Simulation summary

compound, symmetry, case, functional, remark, result, lab value
rhombohedral K2Sn2O3, "R-3m, No. 166", -, PBE+D3(BJ), -, ΔEf -1.5 eV atom⁻¹, -
mercury(I) sulfate, "P2/c, No. 13", -, PBEsol, -, reciprocal of the direction-averaged inverse hole effective mass 0.495 m_0, -
trigonal tellurium(0001) slab, -, 5.9 Å film, PBE, -, film thickness measured between the outermost atomic centers 3.394 angstrom, -
SiGe, Pmma, "neutral Ge vacancy, 32-atom cell, Ge-rich", rSCAN, doubtful: it includes the strain energy of another functional's geometry, E_form 3.6 eV, -
SnPtS2Se2, "P3m1, No. 156", "Al_Sn, 1 in 4", LDA, doubtful, net μ_spin per cell 0.011 Bohr magnetons; largest on-site spin moment 0.001 Bohr magnetons, -
Ga4TeSSe2, "P3m1, No. 156", "Br_S, 1 in 4", PBE+D3(BJ), -, unit-cell parameter a 3.856 angstrom; length of lattice vector c 15.82 angstrom; average nearest-neighbor distance at the 3-coordinate dopant site 2.687 angstrom; change in cell volume per atom 1.861 %, -
TiTaGe2Si2, "C2, No. 5", -, optB86b-vdW, doubtful: it includes the strain energy of another functional's geometry, ΔEf -0.4 eV atom⁻¹, -
hexagonal LiO, P63/mmc, "N substituting for O, 1 in 16", SevenNet-0 (machine-learned potential), -, substitutional energy 3.0 eV, -
MnZnS2, "Cm, No. 8", -, PBE, -, unit-cell parameter a 6.627 angstrom; b-axis length 3.879 angstrom; length of lattice vector c 6.773 angstrom, -
TaNbW2Mo2(010) slab, "Amm2, No. 38", 4.5 Å film, SevenNet-0 (machine-learned potential), -, surface energy per unit area 2.6 J m⁻², -
face-centered cubic palladium(111) slab, -, 11.2 Å film, PBE, -, electronic density of states near the Fermi level (within about 0.2 eV) 2.342 states/eV per atom, -
GaAlSb2(11-20) slab, "R3m, No. 160", 4.3 Å film, LDA, -, surface energy per unit area 0.6 J m⁻², -
zirconium mononitride, "P6_3/mmc, No. 194", "Vac_Zr[0], 36-atom cell, N-rich", PBE, doubtful: it includes the strain energy of another functional's geometry, E_form 0.7 eV, -
SnGeSeTe, "Pmc2_1, No. 26", -, rev-vdW-DF2, -, ΔEf -0.2 eV atom⁻¹, -
HfZr3O8, "C2/m, No. 12", -, PBEsol, -, volume per atom 13 Å³/atom, -
LuAl3O6, R3, -, HSE06@PBE, -, calculated maximum bandgap in the neighbourhood of the Fermi energy 7.050 eV; calculated HOMO-LUMO energy gap ΔEHL 7.050 eV, -
NiPdGe2(100) slab, "Pmn2_1, No. 31", 8.8 Å film, LDA, -, electronic density of states near the Fermi level (within about 0.2 eV) 0.501 states/eV per atom, -
MoCo2B4, Immm, "(001) surface, 6.2 Å film", r2SCAN, -, average nearest-neighbor distance ⟨dNN⟩ 1.927 angstrom; film thickness measured between the outermost atomic centers 4.436 angstrom; shortest interatomic contact 1.795 angstrom, -
Si3C2Ge, I-4m2, "B substituting for C, 1 in 10", PBE, -, unit-cell parameter a 3.284 angstrom; length of lattice vector c 15.07 angstrom; average nearest-neighbor distance at the 4-coordinate dopant site 1.989 angstrom; change in cell volume per atom 1.319 %, -
In3AlN4, "Pm, No. 6", "C_N (next to 1 Al and 3 In), 1 in 16", r2SCAN, -, net μ_spin per cell 1 Bohr magnetons; largest on-site spin moment 0.290 Bohr magnetons, -
wurtzite indium(III) arsenide(10-10) slab, -, 14.9 Å film, PET-MAD-S 1.6 (machine-learned potential), -, surface energy per unit area 0.5 J m⁻², "InAs (F-43m): surface energy 0.43 J/m² (single crystal, (110) face, indentation)"
SrScSi4, I-4m2, "(100) surface, 4.2 Å film", PBEsol, -, surface energy per unit area 0.8 J m⁻², -
CuAl, -, "thin (110)-oriented layer, about 10 Å thick, with Sn for the outermost Al", PBE+D3, -, WF 4.0 eV, -
tetradymite-type Sb2SeTe2, -, "isolated sheet, 1 layer", PBE+D3(BJ), -, average nearest-neighbor distance ⟨dNN⟩ 2.980 angstrom; out-of-plane distance between the outermost atoms 7.078 angstrom; unit-cell parameter a 4.163 angstrom, -
Ga5As3Sb2(010) slab, "Cm, No. 8", 8.4 Å film, SCAN, -, ionisation energy 4.9 eV, -
zinc(II) oxide(100) slab, "P4_2/mnm, No. 136", 11.2 Å film, LDA, -, ionisation energy 6.2 eV, ZnO (P63mc): ionisation energy 7.4 eV
Hf5Ge3, "P6_3/mcm, No. 193", -, PBE, -, electronic density of states near the Fermi level (within about 0.4 eV) 0.517 states/eV per atom, -
SbVC2, "R3m, No. 160", "isolated sheet, 1 layer", PBE, doubtful, ionisation energy 5.9 eV, -
scandium aluminate, "R3c, No. 161", -, LDA, -, Debye characteristic temperature from elastic data 794.1 K, -
Cd2TeSe, "P-4m2, No. 115", "Ga_Cd, 1 in 16", r2SCAN, -, unit-cell parameter a 4.494 angstrom; length of lattice vector c 6.310 angstrom; average nearest-neighbor distance at the 4-coordinate dopant site 2.651 angstrom; change in cell volume per atom -0.257 %, -
alpha-GeSe, Pnma, -, HSE06@PBE, -, calculated VBM–CBM gap 1.1 eV, band gap 1.2 eV (optical)
LaPd2Sb2(100) slab, "P4/nmm, No. 129", 7.0 Å film, PBE, "doubtful: the average over energy may be far from the value at the Fermi level itself, and can even change the other way", electronic density of states near the Fermi level (within about 0.2 eV) 0.558 states/eV per atom, -